Calculated properties

ilmenite (ferrous titanate)
functional: DFT-HSE06
highest magnetic moment on any atom: 3.45 μB
saturation magnetic polarisation J<sub>s</sub>: 0.00 T
E(lowest non-FM order) − E(FM): -8 meV per magnetic atom
measured: ordered moment = 4 μB (ilmenite, for Fe)

ScCrTeO<sub>6</sub> (space group P-31c)
functional: DFT-HSE06
highest magnetic moment on any atom: 2.44 μB
saturation magnetic polarisation J<sub>s</sub>: 0.00 T
E(lowest non-FM order) − E(FM): -5 meV per magnetic atom

PaMoO<sub>5</sub> (space group C2/c)
functional: DFT-r2SCAN
highest magnetic moment on any atom: 0.45 μB
saturation magnetic polarisation J<sub>s</sub>: 0.00 T
E(lowest non-FM order) − E(FM): -10 meV per magnetic atom

NbV<sub>4</sub>Ni<sub>4</sub>P<sub>4</sub> (space group I4/m)
functional: DFT-r2SCAN
remark: the magnetic order is undecided
highest magnetic moment on any atom: 0.47 μB
saturation magnetic polarisation J<sub>s</sub>: 0.00 T
Fermi-level spin polarization magnitude: 0.00 %
E(lowest non-FM order) − E(FM): -2 meV per magnetic atom

UIrGe (space group Pnma)
functional: r²SCAN+rVV10
highest magnetic moment on any atom: 1.90 μB
saturation magnetic polarisation J<sub>s</sub>: 0.00 T
Fermi-level spin polarization magnitude: 0.00 %
E(lowest non-FM order) − E(FM): -48 meV per magnetic atom
measured: ordered moment = 0.36 μB (orthorhombic TiNiSi-type, antiferromagnetic, for U, neutron diffraction)

WGa<sub>26</sub>As<sub>27</sub> (space group F-43m)
functional: DFT-r2SCAN
remark: the magnetic order is undecided
highest magnetic moment on any atom: 0.55 μB
saturation magnetic polarisation J<sub>s</sub>: 0.01 T
E(lowest non-FM order) − E(FM): -1 meV per magnetic atom

manganese(II) nitrate (space group Pa-3)
functional: HSE06+D3
remark: the magnetic order is undecided
highest magnetic moment on any atom: 4.34 μB
saturation magnetic polarisation J<sub>s</sub>: 0.00 T
E(lowest non-FM order) − E(FM): -1 meV per magnetic atom

TaCo<sub>2</sub>B<sub>2</sub> (space group C2/m)
functional: DFT-r2SCAN
highest magnetic moment on any atom: 1.50 μB
saturation magnetic polarisation J<sub>s</sub>: 0.00 T
Fermi-level spin polarization magnitude: 0.00 %
E(lowest non-FM order) − E(FM): -36 meV per magnetic atom

CuB2O4 (space group I-42d)
functional: DFT-r2SCAN
remark: the magnetic order is undecided
highest magnetic moment on any atom: 0.70 μB
saturation magnetic polarisation J<sub>s</sub>: 0.13 T
E(lowest non-FM order) − E(FM): -4 meV per magnetic atom

Cs<sub>8</sub>Au<sub>8</sub>CrI<sub>15</sub>Br<sub>8</sub> (space group P1)
functional: r²SCAN+rVV10
remark: the magnetic order is undecided
highest magnetic moment on any atom: 3.58 μB
saturation magnetic polarisation J<sub>s</sub>: 0.03 T
Fermi-level spin polarization magnitude: 37 %
E(lowest non-FM order) − E(FM): 0.0 meV per magnetic atom

Ce2Zn (space group I4/mmm)
functional: DFT-r2SCAN
highest magnetic moment on any atom: 1.14 μB
saturation magnetic polarisation J<sub>s</sub>: 0.40 T
Fermi-level spin polarization magnitude: 52 %
E(lowest non-FM order) − E(FM): 7 meV per magnetic atom

chromium metal (space group Im-3m)
functional: DFT-r2SCAN
highest magnetic moment on any atom: 2.51 μB
saturation magnetic polarisation J<sub>s</sub>: 0.00 T
Fermi-level spin polarization magnitude: 0.00 %
E(lowest non-FM order) − E(FM): -262.5 meV per magnetic atom
measured: ordered moment = 0.6 μB (bcc, for Cr, maximum of spin density wave)

NiGeO<sub>2</sub> (space group P2<sub>1</sub>)
functional: r²SCAN+U
highest magnetic moment on any atom: 1.54 μB
saturation magnetic polarisation J<sub>s</sub>: 0.00 T
E(lowest non-FM order) − E(FM): -33 meV per magnetic atom

Y<sub>17</sub>Zr<sub>6</sub>MoO<sub>36</sub> (space group P1)
functional: DFT-r2SCAN
remark: the magnetic order is undecided
highest magnetic moment on any atom: 1.22 μB
saturation magnetic polarisation J<sub>s</sub>: 0.00 T
E(lowest non-FM order) − E(FM): -1 meV per magnetic atom

Ba<sub>7</sub>Sr<sub>8</sub>BiO<sub>2</sub>(O<sub>2</sub>)<sub>15</sub> (space group P1)
functional: DFT-r2SCAN
remark: the magnetic order is undecided
highest magnetic moment on any atom: 0.69 μB
saturation magnetic polarisation J<sub>s</sub>: 0.02 T
E(lowest non-FM order) − E(FM): 0.0 meV per magnetic atom

MnAl<sub>5</sub> (space group R-3c)
functional: DFT-r2SCAN
highest magnetic moment on any atom: 3.08 μB
saturation magnetic polarisation J<sub>s</sub>: 0.00 T
Fermi-level spin polarization magnitude: 0.00 %
E(lowest non-FM order) − E(FM): -134 meV per magnetic atom

Y<sub>11</sub>TcF<sub>36</sub> (space group P1)
functional: DFT-r2SCAN
remark: the magnetic order is undecided
highest magnetic moment on any atom: 2.49 μB
saturation magnetic polarisation J<sub>s</sub>: 0.08 T
E(lowest non-FM order) − E(FM): 0.0 meV per magnetic atom

Gd<sub>3</sub>Al (space group Pm-3m)
functional: DFT-r2SCAN
highest magnetic moment on any atom: 7.51 μB
saturation magnetic polarisation J<sub>s</sub>: 2.43 T
Fermi-level spin polarization magnitude: 33 %
E(lowest non-FM order) − E(FM): 25 meV per magnetic atom

potassium nonachlorodimolybdate(III) (space group P6<sub>3</sub>/m)
functional: r²SCAN+U+rVV10
highest magnetic moment on any atom: 2.04 μB
saturation magnetic polarisation J<sub>s</sub>: 0.00 T
E(lowest non-FM order) − E(FM): -61 meV per magnetic atom

LiZr<sub>3</sub>Co<sub>8</sub> (space group R3m)
functional: DFT-r2SCAN
highest magnetic moment on any atom: 1.59 μB
saturation magnetic polarisation J<sub>s</sub>: 0.64 T
Fermi-level spin polarization magnitude: 45 %
E(lowest non-FM order) − E(FM): 33 meV per magnetic atom

LuFe<sub>2</sub>Si<sub>2</sub> (space group I4/mmm)
functional: DFT-r2SCAN
highest magnetic moment on any atom: 2.56 μB
saturation magnetic polarisation J<sub>s</sub>: 0.77 T
Fermi-level spin polarization magnitude: 5 %
E(lowest non-FM order) − E(FM): 44 meV per magnetic atom

Sc<sub>2</sub>Co<sub>3</sub>Be (space group R-3m)
functional: DFT-r2SCAN
highest magnetic moment on any atom: 1.56 μB
saturation magnetic polarisation J<sub>s</sub>: 0.51 T
Fermi-level spin polarization magnitude: 9 %
E(lowest non-FM order) − E(FM): 20 meV per magnetic atom

Ba2DyCu2CoO7 (space group Ima2)
functional: DFT-r2SCAN
remark: 4f moments left out
highest magnetic moment on any atom: 2.61 μB
saturation magnetic polarisation J<sub>s</sub>: 0.00 T
Fermi-level spin polarization magnitude: 0.00 %
E(lowest non-FM order) − E(FM): -55 meV per magnetic atom

CeCuGe (space group P6<sub>3</sub>/mmc)
functional: DFT-r2SCAN
remark: the magnetic order is undecided
highest magnetic moment on any atom: 0.97 μB
saturation magnetic polarisation J<sub>s</sub>: 0.19 T
Fermi-level spin polarization magnitude: 79 %
E(lowest non-FM order) − E(FM): 3 meV per magnetic atom
measured: ordered moment = 1.11 μB (for Ce, 1.5 K, neutron powder diffraction), saturation moment per atom = 0.4 μB (powder, 4.2 K, magnetization to 35 T extrapolated to zero field)